C6H3N3O2S (P21/c): theory against experiment

Volume: calculated: r2SCAN+rVV10 10.77 Å³/atom | expt.: 11.31 Å³/atom (150 K, diffraction)